With r²SCAN+rVV10, we obtain for Ta₂IrCo₃ (No. 166) a magnetic moment per atom of 0.8 μB per atom.
Experimentally, unstrained GeTe (rhombohedral, R3m) has a highest zone-centre phonon of 122 cm⁻¹ (A1 mode, Raman). With optB88-vdW, we obtain for rhombohedral germanium telluride (sheared by +0.75% between the [0001] and [11̄00] axes) (remark: doubtful: the differences between the cells may be largely numerical noise or rounding; without LO-TO splitting) a top zone-centre optical mode of 148 cm⁻¹.
With HSE06, we obtain for Hg₅S₃SeTe (No. 160) a calculated band gap of 0.0 eV.
With TPSS, we obtain for Be2SnGeP2As2 (C2) an effective mass of electrons of 0.33 m_0.
In the lab, BaFBr (P4/nmm) shows an optical gap of 7.6 eV (excitation spectrum threshold). Calculations on BaFBr (No. 187) with r²SCAN-L yield a calculated minimum direct band gap of 4.756 eV.
Calculations on LaAuSb (P63mc) with r2SCAN yield a density of 9.260 g cm⁻³, a nearest-neighbor distance averaged over all atoms of 2.871 Å, a lattice constant a of 4.574 Å, a c lattice constant of 9.059 Å and an average of the 3 shortest interatomic distances from the Au site of 2.717 Å.
Calculations on AgCr₂BiF₈ (No. 97) with HSE06 yield a lattice constant a of 5.665 Å, a c lattice constant of 10.74 Å, a density of 5.522 g cm⁻³ and a nearest-neighbor distance averaged over all atoms of 2.056 Å.
With DD-r²SCANH+SOC, we obtain for Ba₂Ca₂ZnCdS₆ (No. 38) a calculated band gap of 3.9 eV.
Calculations on MgVO₃ (No. 63) (-3% [001] uniaxial strain) with AM05 yield a magnetic moment per atom of 0.2 μB per atom.
Calculations on LaAgOSe (No. 129) with MACE-MPA-0 (machine-learned potential) (remark: without LO-TO splitting) yield a top zone-centre optical mode of 423 cm⁻¹.
Calculations on Ga₃B₂Sb₅ (No. 44) with r2SCAN yield a density of 5.786 g cm⁻³, a nearest-neighbor distance averaged over all atoms of 2.408 Å, a lattice constant a of 4.058 Å, a b of 20.32 Å, a c lattice constant of 5.844 Å and an average distance from the Sb site to the atoms in its nearest-neighbour shell of 2.441 Å.
Calculations on Zr₂ScPt₃Pd₃In₃ (No. 44) with r2SCAN yield a density of 11.49 g cm⁻³, a nearest-neighbor distance averaged over all atoms of 2.831 Å, a lattice constant a of 4.666 Å, a b of 13.99 Å, a c lattice constant of 6.538 Å and a mean interatomic distance between scandium and its 8 nearest neighbouring atoms of 2.869 Å.
As measured, CuAl (C2/m) has a volume of 14.03 Å³/atom (diffraction). With PBEsol, we obtain for CuAl (Amm2) an average volume per atom of 15 Å^3/atom.
With PET-OMat-S (machine-learned potential), we obtain for η-AuSn₄ (No. 68) (-0.8% [001] uniaxial strain) (remark: without LO-TO splitting) a top zone-centre optical mode of 130 cm⁻¹.
With HSE06, we obtain for HfMoSi (No. 69) a calculated band gap of 0.0 eV.
Calculations on Ti₄WZn₃ (No. 123) with r2SCAN yield a formation energy per atom of -0.2 eV per atom.
Calculations on MgAgSe₂O₆ (No. 12) (+2.4% [100] uniaxial strain, lateral dimensions fixed) with SevenNet-l3i5 (machine-learned potential) yield a lowest optical phonon frequency at Γ (imaginary shown as negative) of 74.53 cm⁻¹.
With r²SCAN+D3(BJ)-ATM, we obtain for Th2NAsO (P3m1) (+1% biaxial strain in the (0001) plane) a static εr of 25.
Calculations on Tl₂ThSnS₄ (No. 10) with PBEsol yield a lowest optical phonon frequency at Γ (imaginary shown as negative) of 29.56 cm⁻¹.
Calculations on MgV₂Te₄ (No. 12) with PBEsol yield an average volume per atom of 25 Å^3/atom.
In the lab, unstrained CuInS2 (I-42d) shows a volume of 21.22 Å³/atom (diffraction). With PBEsol, we obtain for chalcopyrite CuInS2 (I-42d) (+3% biaxial strain in the (001) plane) an average volume per atom of 21 Å^3/atom.
Calculations on Sc2InAl2N5 (R-3m) (at 8 GPa) with r2SCAN yield a volume strain εV of -3.244 %.
Calculations on MgSbSe₂I (No. 12) (-1.6% [100] uniaxial strain) with HISS yield a calculated band gap of 2.2 eV.
Calculations on AuAlSe₂ (No. 13) with SevenNet-0 (machine-learned potential) yield a formation energy per atom of -0.5 eV per atom.
With LDA, we obtain for CaMn₂P₂ (No. 164) a formation energy per atom of -0.7 eV per atom.
Calculations on IrRh (No. 141) with r2SCAN yield a lattice constant a of 3.820 Å, a c lattice constant of 7.639 Å, a density of 17.59 g cm⁻³ and a nearest-neighbor distance averaged over all atoms of 2.701 Å.
With rigid-ion Morse (force field), we obtain for BaMgO₂ (No. 129) a lowest optical phonon frequency at Γ (imaginary shown as negative) of 63.02 cm⁻¹.
Calculations on Sc₂PtPd (No. 123) with HSE06 yield an elastic stiffness constant C13 of 113.8 GPa, an elastic stiffness constant C33 of 147.7 GPa, an elastic stiffness constant C44 of 47.93 GPa, a Hill-averaged Poisson ratio of 0.361, a speed of sound (longitudinal, polycrystalline) of 4.490 km s⁻¹ and a polycrystalline shear wave velocity of 2.095 km s⁻¹.
With HSE06+D3, we obtain for Be₄Te₃S (No. 6) an average volume per atom of 22 Å^3/atom.
In experiments on unstrained BaAl2O4 (P63), the band gap is 5.8 eV (approximate). With B3LYP+SOC, we obtain for paraelectric barium aluminate (+1.5% [11̄00] uniaxial strain, lateral dimensions fixed) a calculated minimum direct band gap of 5.947 eV, a total energy per atom referenced to zero strain of 1.523 meV/atom and a uniaxial normal stress (compression negative) of 2.115 GPa.
With HSE06, we obtain for Cs2Na2HgSb2 (R-3m) an effective mass of electrons of 0.27 m_0.
Calculations on zincblende cadmium sulfide (sheared by +6.75% between the [001] and [110] axes) with LDA yield a total energy per atom referenced to zero strain of 9.380 meV/atom and a shear component of the stress tensor of 1.832 GPa.